First-principles data

crystal & space group & case & method & remark & result & experiment \\
\hline
orthorhombic CaSi6N8 & #44 & - & PBEsol & - & me* 1.46 m0 & - \\
hexagonal Ta3Co3Ge2Si & #174 & - & LDA (VWN) & - & calculated energy gap 0.00 eV & - \\
monoclinic ordered In0.75Al0.25N & #6 & biaxially strained by -0.75% in the (100) plane & r2SCAN & - & atomic volume 14.0 Å³/atom & - \\
SiO2 & P6222 & +1.5% biaxial strain in the (10-10) plane & MACE-MPA-0 (machine-learned potential) & - & strain-induced change in total energy 4.210 meV per atom; mean in-plane normal stress in the tension-positive convention 3.208 GPa & - \\
monoclinic ordered Hf0.4Ti0.6N & #12 & - & WC & - & atomic volume 10.3 Å³/atom & - \\
cubic AuAl & #221 & - & LDA & - & calculated energy gap 0.00 eV & AuAl (phase not stated): band gap = 0 eV (metallic, no gap) \\
AgTe & F-43m & - & PBE & - & ρ_calc 6.161 g cm⁻³; average nearest-neighbor distance 2.742 Å; cell parameter a 6.332 Å; shortest Ag nearest-neighbor distance 2.742 Å & AgTe (empressite, Pnma): density = 7.58 g/cm³ (from X-ray cell) \\
tetragonal InBAs2 & #115 & biaxially strained by +3% in the (001) plane & PET-OMAD-S (machine-learned potential) & - & atomic volume 20.7 Å³/atom & - \\
RuFe2Pd & P4/mmm & -1.6% biaxial strain in the (001) plane & PBE & doubtful & total magnetic moment per atom 0.00 Bohr magnetons per atom & - \\
LuScO3 & I4/mcm & on the lattice of BiScO3 & PBE & without LO-TO splitting & highest Γ-point phonon frequency 711 1/cm & - \\
InGaBi2 & R-3m & - & vdW-DF-cx & - & D(E) averaged from about 0.2 eV below to about 0.2 eV above EF 0.615 states/eV per atom; avg. Fermi velocity vF 9.480 10⁵ m/s & - \\
tetragonal K2GeBr6 & #128 & - & PET-MAD-S 1.6 (machine-learned potential) & - & enthalpy of formation -1.35 eV per atom & - \\
CdZrO2Se & P4/mmm & - & LDA & - & atomic volume 17.6 Å³/atom & - \\
bcc niobium & - & - & PBE & - & D(E) averaged from about 0.2 eV below to about 0.2 eV above EF 1.545 states/eV per atom; avg. Fermi velocity vF 5.512 10⁵ m/s; structural energy difference relative to the P6/mmm form -200.7 meV per atom & - \\
orthorhombic TaNbMo2Al12 & #47 & - & r2SCAN & - & cell parameter a 3.791 Å; lattice constant b 7.660 Å; cell parameter along the c axis 8.412 Å; ρ_calc 5.367 g cm⁻³; average nearest-neighbor distance 2.685 Å & - \\
tetragonal Bi2ScAlO6 & #123 & - & PBE & - & cell parameter a 3.968 Å; cell parameter along the c axis 7.783 Å; ρ_calc 7.941 g cm⁻³; average nearest-neighbor distance 2.082 Å; minimum distance from Bi to its nearest neighbors 2.729 Å; distance from Bi to its farthest first-shell neighbor 2.830 Å & - \\
YCu2InO4 & C2/m & - & HSE06 & - & calculated minimum direct band gap 2.670 eV & - \\
Hf3Ti2N5 & C2/m & -0.75% biaxial strain in the (100) plane & r2SCAN & - & D(E) averaged from about 0.2 eV below to about 0.2 eV above EF 0.381 states/eV per atom & - \\
BiI3 & - & sheet & r2SCAN & - & E_vac − E_CBM 3.90 eV & - \\
rhombohedral Ru2CoNi2Si10 & #160 & - & MACE-MPA-0 (machine-learned potential) & - & isotropic shear modulus μ (Hill approximation) 25.12 GPa; E_VRH 71.64 GPa; single-crystal elastic constant C11 189.1 GPa; single-crystal elastic constant C12 136.6 GPa; single-crystal elastic constant C13 142.4 GPa; single-crystal elastic constant C33 243.3 GPa & - \\
tetragonal Fe3Co3Ga2C & #99 & under 1.5 GPa pressure & PBE & - & cell parameter a 3.741 Å; cell parameter along the c axis 7.125 Å; ρ_calc 8.254 g cm⁻³; average nearest-neighbor distance 2.171 Å; minimum distance from Ga to its nearest neighbors 2.561 Å; distance from Ga to its farthest first-shell neighbor 2.650 Å & - \\
O3-potassium chromium disulfide & - & - & r2SCAN & - & atomic volume 20.4 Å³/atom & volume = 19.99 Å³/atom (diffraction) \\
ScTlMo2O8 & P-3m1 & +2.4% uniaxial strain along [0001] & PBEsol & - & atomic volume 18.2 Å³/atom & - \\
beta-cobalt aluminide & - & - & PBEsol & without LO-TO splitting & highest Γ-point phonon frequency 341 1/cm & - \\
tetragonal SrPd2PAs & #99 & - & r2SCAN & - & D(E) averaged from about 0.2 eV below to about 0.2 eV above EF 0.285 states/eV per atom & - \\
monoclinic VTi3Si2Ge2 & #6 & biaxially strained by +1.2% in the (010) plane & PBEsol & - & atomic volume 14.9 Å³/atom & - \\
hexagonal MoVP2Cl2 & #187 & - & rev-vdW-DF2 & - & atomic volume 16.8 Å³/atom & - \\
zinc blende cadmium sulfide & - & - & PBE & - & cell parameter a 5.916 Å; ρ_calc 4.635 g cm⁻³; average nearest-neighbor distance 2.562 Å; minimum distance from S to its nearest neighbors 2.562 Å; distance from S to its farthest first-shell neighbor 2.562 Å & a = 5.825 Å (zincblende, 298 K), density = 4.87 g/cm³ (hawleyite, calculated from X-ray cell) \\
monoclinic copper thiophosphate & #6 & biaxially strained by -0.8% in the (001) plane & LDA & - & D(E) averaged from about 0.2 eV below to about 0.2 eV above EF 0.351 states/eV per atom; strain-induced change in total energy 1.293 meV per atom; mean in-plane normal stress in the tension-positive convention -1.558 GPa & - \\
L10 FePt & P4/mmm & -0.8% biaxial strain in the (001) plane & SevenNet-0 (machine-learned potential) & - & atomic volume 13.9 Å³/atom & unstrained FePt (P4/mmm): volume = 13.80 Å³/atom (diffraction) \\
TiAlN2 & Pmmn & - & PBEsol & - & calculated energy gap 0.00 eV & - \\
BiNbO4 & P-4m2 & - & r2SCAN & - & calculated minimum direct band gap 1.075 eV & BiNbO4 (P-1): optical gap = 3.36 eV (at an unstated temperature, by diffuse reflectance, on a polycrystal) \\